Calculated properties

| compound | symmetry | functional | formation energy [eV/atom] | expt. |
|---|---|---|---|---|
| Cd2Hg2TeSe3 | No. 5 | r2SCANh | -0.51 | - |
| Au17Ag6Ni | No. 71 | r²SCAN | -0.03 | - |
| Tl2CdTiTe4 | I-42m | r2SCAN+rVV10 | -0.54 | - |
| Sc21KTe32 | No. 10 | r2SCAN+rVV10 | -1.39 | - |
| P2S7 | No. 2 | r2SCAN+D4 | -0.17 | - |
| Ni3K2S4 | No. 69 | r²SCAN | -0.87 | - |
| InPd24Cu7S14 | No. 8 | r²SCAN | -0.33 | - |
| Hf5Sc18LaN24 | No. 139 | r²SCAN | -2.12 | - |
| ZrPd3 | Pm-3m | GGA-PBEsol | -0.84 | ZrPd3 (P63/mmc): formation enthalpy = -337.6 kJ/mol (powder, direct synthesis calorimetry) |
| MgCdZn2Be4Te8 | P-4 | r²SCAN | -0.55 | - |
| Re2AgLiO8 | No. 82 | r²SCAN | -1.67 | - |
| WTi6O15 | No. 11 | r2SCAN+rVV10 | -3.16 | - |
| Mo3OsPt2 | Pmma | r²SCAN | -0.27 | - |
| MoSiO6P | No. 14 | r2SCAN+U+rVV10 | -2.53 | - |
| Ni5MgP2 | No. 71 | r²SCAN | -0.50 | - |
| Al2CuPN4 | No. 26 | r²SCAN | -1.00 | - |
| Fe3Nb3Si2 | No. 166 | r²SCAN | -0.37 | - |
| HfPbN2 | No. 164 | vdW-DF3-opt2 | -0.82 | - |
| Zn2Cd3Mg7As8 | No. 25 | r²SCAN | -0.53 | - |
| ZnBa2S3 | No. 62 | r²SCAN | -1.96 | - |
| La21Ga20 | Cmmm | r2SCAN+rVV10 | -0.63 | - |
| YHf2 | P6/mmm | r²SCAN | 0.20 | - |
| Be2Zn2HgS5 | No. 4 | r2SCAN+rVV10 | -0.91 | - |
| Ni9MnO10 | C2/m | r2SCAN+U | -1.30 | - |
| BiRe3Zr4Ba | No. 129 | GGA-PBEsol | -0.36 | - |
| Ga3Na3SiSe8 | No. 125 | r²SCAN | -0.92 | - |
| Tc3Sc2Ge | No. 194 | r²SCAN | -0.46 | - |
| delafossite CoCuO2 | No. 166 | r2SCAN+U | -1.06 | - |
| MnThSi | No. 62 | r²SCAN | -0.56 | - |
| Ta3Na2N4 | No. 194 | r²SCAN | -0.95 | - |
| Pd5Li2H3 | No. 139 | r²SCAN | -0.21 | - |
| AuRb3Se2 | No. 167 | r2SCAN+rVV10 | -1.08 | - |